First-principles data

Formula  Space group  System  Theory  Remark  Result  expt.
As7Ga8Sb  I-42m, #121  -  evGW0@r²SCAN  -  calculated min. direct gap 1.400 eV  -
Cs2Sb2TeSe3  P1  -  DFT (r2SCAN)  -  CBM effective mass 0.65 m₀  -
LiS8 (lithium sulfide)  Cm, #8  pressurized to 4.5 GPa  v2-sregTM  -  density of states within about 0.2 eV of the Fermi energy 0.197 states/eV per atom  -
SnHgZn2S4 (tin mercury zinc sulfide)  I-42m, #121  (001)-plane biaxial strain: -1%  WC  -  calculated band gap Eg 1.23 eV  -
Zr2NbSb  P4/mmm  -  rSCAN  -  density of states within about 0.2 eV of the Fermi energy 0.564 states/eV per atom; average vF 4.221 10⁵ m/s  -
HgS3Se2Zn4  Imm2, #44  (100)-plane biaxial strain: -2.4%  DFT (r2SCAN)  -  strain energy 10.09 meV/atom; average in-plane stress (σxx + σyy)/2 (tensile > 0) -3.013 GPa  -
NpP  Fm-3m  -  LDA (VWN)  -  average vF 0.903 10⁵ m/s; near-EF spin polarization 86.04 %; largest atomic spin magnetic moment 3.189 μB  ordered moment = 1.8 μB (NaCl type, for Np, smaller of two moments in 3+3- structure)
intermetallic HfPd2Al  P6_3/mmc, #194  -  PET-OMAD-S (machine-learned potential)  without LO-TO splitting  highest-frequency Γ mode without LO–TO splitting 319 cm-1  -
Ta3W3Mo2  Immm  +2.4% uniaxial strain along [001]  HISS  -  average volume per atom 16.5 Å^3/atom  -
intermetallic V2MnIr9  P4/mmm, #123  -  SevenNet-0 (machine-learned potential)  not the ground state  elastic constant C44 111.1 GPa; ν_VRH 0.353; aggregate compressional wave velocity VP 4.403 km s⁻¹; shear sound speed (polycrystalline) 2.099 km s⁻¹; Debye temperature (elastic) 291.2 K  -
intermetallic Fe6Co5Ni  Immm, #71  -  DFT (PBEsol)  without LO-TO splitting  highest-frequency Γ mode without LO–TO splitting 303 cm-1  -
BrI2  C2, #5  +1% [100] uniaxial strain, lateral dimensions fixed  rev-vdW-DF2  -  directionally averaged hole effective mass (harmonic mean) 0.806 m₀; strain energy 0.039 meV/atom; uniaxial tensile stress (negative in compression) 0.132 GPa  -
La4Y2C3Se3  C2/m  -  DFT (r2SCAN)  -  average volume per atom 23.4 Å^3/atom  -
In2Au2Sn3  I4/mmm  +1% uniaxial strain along [010]  DFT (PBEsol)  -  calculated band gap Eg 0.00 eV  -
C5H6O2  P2_1/c, #14  pressurized to 4.5 GPa  HSE06+D3(BJ)  -  average volume per atom 7.2 Å^3/atom  C5H6O2 (P21/c) at ambient pressure: volume = 9.14 Å³/atom (163 K, diffraction)
As2BrCa4H  R-3m, #166  R-3m ordering, 40% unlike pairs  PET-OMat-S (machine-learned potential)  -  average volume per atom 25.8 Å^3/atom  -
intermetallic CoPt6Fe5  Cmmm, #65  -  PET-OMat-S (machine-learned potential)  -  enthalpy of formation -0.22 eV/atom  -
HgPbSSe  P3m1, #156  -  DFT (PBEsol)  doubtful  ⟨ε∞⟩ 9.832; directionally averaged long-wavelength refractive index 3.136  -
Cr2Pt3  I4/mmm  -  MS0  doubtful  average volume per atom 14.1 Å^3/atom  -
Hf4NbSe6TaTe6  P1, #1  -  hybrid DFT (HSE06)  doubtful: it includes the strain energy of another functional's geometry  enthalpy of formation -1.02 eV/atom  -
Mg2Se2TeZn  I-4m2, #119  -  hybrid DFT (HSE06)  -  calculated band gap Eg 2.50 eV  -
BaYCuTe3 (barium yttrium copper telluride)  Cmcm, #63  -  WC  -  calculated min. direct gap 0.707 eV  -
Sb2O3  R-3c  -  HSE06+BSE  -  R(589 nm) 20.28 %; real part of the complex refractive index at 589 nm 2.638  Sb2O3 (valentinite): refractive index = 2.35 (biaxial crystal)
Fe7Co3  P3m1  -  DFT (r2SCAN)  -  magnetic moment 2.41 μB per atom  Fe0.7Co0.3 (alloy, bcc, Im-3m): saturation moment per atom = 2.45 μB
Sr3Al2O6  I4/mmm  -1.2% biaxial strain in the (100) plane  DFT (LDA)  -  directionally averaged hole effective mass (harmonic mean) 1.054 m₀  -
AgPtB (silver platinum boride)  P-3m1, #164  -  DFT (PBEsol)  doubtful: the cells may differ in a second way, such as a distortion that only some of them made, so their differences needn't come from the stated change  density of states within about 0.4 eV of the Fermi energy 0.388 states/eV per atom  -
AlIn4P4Sb  Imm2, #44  -  DFT (PBEsol)  -  shear sound speed (polycrystalline) 2.528 km s⁻¹; Debye temperature (elastic) 284.1 K  -
NiSbSn  R-3m, #166  ε_biax = -1.5% in the (0001) plane, all other strains zero  DFT (PBEsol)  -  density of states within about 0.2 eV of the Fermi energy 0.511 states/eV per atom; strain energy 5.969 meV/atom; average in-plane stress (σxx + σyy)/2 (tensile > 0) -3.206 GPa  -
AsGa3N4  Pmm2, #25  keeping the InGa3N4 lattice  DFT (r2SCAN)  -  density of states within about 0.2 eV of the Fermi energy 0.105 states/eV per atom  -
Ag2MnSe4Si  I-4, #82  -  mBEEF  -  CBM effective mass 0.23 m₀  -
C4H8N2O2Se  P-1, #2  pressurized to 1.5 GPa  rVV10  -  average volume per atom 8.9 Å^3/atom  -
La4ScGa3O12  P-1  -  hybrid DFT (HSE06)  -  calculated band gap Eg 6.06 eV  -